Task: estimate the r2SCAN meta-GGA result for La$_{7}$Fe$_{4}$C$_{9}$ (lanthanum iron carbide) in No. 12.
Answer: theoretical E$_{g}$ 0.00 eV

Task: estimate the r2SCAN meta-GGA result for Zr$_{5}$Ru$_{3}$ intermetallic in No. 123.
Answer: DOS at the Fermi level 0.65 per eV per atom

Q: What does r2SCAN meta-GGA give for Sc4Ru7Si6 in Im-3m?
A: The spectral reflectance R(λ) at 450 nm is 55 %, the spectral reflectance R(λ) at 550 nm is 52 %, the spectral reflectance R(λ) at 633 nm is 52 % and the spectral reflectance R(λ) at 650 nm is 53 %.

Q: What does HSE06 hybrid DFT give for RbNaCd3S4 in Cm?
A: The theoretical direct band gap is 2.36 eV and the theoretical band-gap energy (incl. SOC) is 2.36 eV.

Task: estimate the r2SCAN meta-GGA result for CaHfNi$_{4}$Si$_{4}$ (calcium hafnium nickel silicide) in No. 123.
Answer: NN Ni–Si separation 2.25 Å, NN Hf–Si separation 2.96 Å and NN Ca–Si separation 3.00 Å

Q: What does r2SCAN meta-GGA give for Nb$_{2}$Pd intermetallic in No. 129?
A: The mean Bader charge on niobium atoms is 0.40 e and the mean Bader charge on palladium atoms is -0.79 e.

Q: What does r2SCAN+U give for BaHo$_{2}$CoO$_{5}$ (barium holmium cobalt oxide) in No. 62?
A: The mean atomic volume is 13.6 Å³ per atom.
In experiments on it, the volume is 13.75 Å³/atom (diffraction).

Q: What does r2SCAN meta-GGA give for Ta$_{2}$NbMn intermetallic in No. 123?
A: The electric field gradient V$_{zz}$ at Ta is 5.24 ×10²¹ V/m², the tantalum electric field gradient (EFG) asymmetry parameter is 0.00, the modulus of the tantalum nuclear quadrupole coupling e²Qq/h is 401 MHz, the frequency of the uppermost Ta NQR line is 86.0 MHz, the electric field gradient V$_{zz}$ at Nb is 3.12 ×10²¹ V/m² and the niobium electric field gradient (EFG) asymmetry parameter is 0.00.

Q: What does r2SCAN meta-GGA give for NaLi$_{2}$GdBi$_{2}$ intermetallic in No. 164?
A: The effective mass of electrons is 0.53 m_e.

Q: What does r2SCAN meta-GGA give for CaNi$_{6}$In$_{6}$ intermetallic in No. 71?
A: The electric field gradient V$_{zz}$ at Ca is -0.65 ×10²¹ V/m², the calcium electric field gradient (EFG) asymmetry parameter is 0.20, the modulus of the calcium nuclear quadrupole coupling e²Qq/h is 0.645 MHz and the frequency of the uppermost Ca NQR line is 0.138 MHz.

Q: What does r2SCAN meta-GGA give for CaCu$_{6}$Ga$_{12}$ intermetallic in No. 166?
A: The N_3d(E$_{F}$) of Ca in states/(eV·Ca atom) is 0.17, the N_3d(E$_{F}$) of Cu in states/(eV·Cu atom) is 0.096, the N_4s(E$_{F}$) of Ga in states/(eV·Ga atom) is 0.094 and the N_4p(E$_{F}$) of Ga in states/(eV·Ga atom) is 0.24.

Task: estimate the r2SCAN meta-GGA result for Sc$_{5}$IrCu$_{4}$ intermetallic in No. 123.
Answer: wavelength of the reflectance dip 460 nm and minimum reflectance of the dip 30 %

Q: What does HSE06 hybrid DFT give for CsAgCaCl$_{4}$ (cesium silver calcium chloride) in No. 11?
A: The theoretical E$_{g}$ is 4.97 eV.

Task: estimate the r2SCAN meta-GGA result for La$_{3}$CoSi$_{2}$ (lanthanum cobalt silicide) in No. 62.
Answer: number of electrons in occupied 3p states per Si atom 3.0 and occupied Si 3p band center relative to the Fermi level -1.87 eV

Task: estimate the r2SCAN+rVV10 result for CaAc$_{4}$S$_{7}$ (calcium actinium sulfide) in No. 8.
Answer: hull distance 67 meV/atom, atomization energy per atom 5.74 eV/atom, crystallographic density D$_{x}$ 5.71 g/cm³ and energy of formation including the spin-orbit interaction -2.474 eV/atom

Q: What does r2SCAN+U give for K$_{2}$InVF$_{6}$ (potassium indium vanadium fluoride) in No. 2?
A: The magnetic moment on the vanadium atom is 1.54 Bohr magnetons.

Task: estimate the r2SCAN+rVV10 result for Pa2GeS6 in Pnnm.
Answer: NN Ge–S separation 2.63 Å and NN Pa–S separation 2.64 Å

Q: What does r2SCAN+rVV10 give for TaHS in No. 164?
A: The ε$_{2}$^inter(0.5 eV) is 9.6, the ε$_{2}$^inter(0.75 eV) is 7.5, the ε$_{2}$^inter(1 eV) is 7.1, the ε$_{2}$^inter(1.25 eV) is 6.5, the ε$_{2}$^inter(1.5 eV) is 5.9 and the ε$_{2}$^inter(2 eV) is 8.3.

Q: What does r2SCAN+rVV10 give for Sn$_{6}$PTe$_{3}$Se$_{2}$ in No. 12?
A: The occupied Te 5s band center relative to the Fermi level is -11.41 eV, the number of electrons in occupied 5p states per Te atom is 4.3, the occupied Te 5p band center relative to the Fermi level is -2.93 eV, the number of electrons in occupied 4p states per Se atom is 4.5 and the occupied Se 4p band center relative to the Fermi level is -3.31 eV.

Task: estimate the r2SCAN meta-GGA result for NbNi$_{2}$P$_{2}$ (niobium nickel phosphide) in No. 164.
Answer: mean Bader charge on niobium atoms 1.44 e, mean Bader charge on nickel atoms 0.10 e and mean Bader charge on phosphorus atoms -0.82 e

Q: What does r2SCAN meta-GGA give for Ag3ClF5 in C2/m?
A: The DOS at the Fermi level is 0.22 per eV per atom.

Task: estimate the r2SCAN+rVV10 result for K3Ag2CeBr9 in P-3m1.
Answer: magnetization M 0.00 μB per atom

Q: What does r2SCAN meta-GGA give for MgFe6As4 in P-6m2?
A: The magnetic moment on the magnesium atom is -0.03 Bohr magnetons.

Q: What does r2SCAN meta-GGA give for Hf2TaNb5 in I4/mmm?
A: The ε$_{1}$ at 633 nm is -9.0 and the imaginary part of the dielectric function at 633 nm is 12.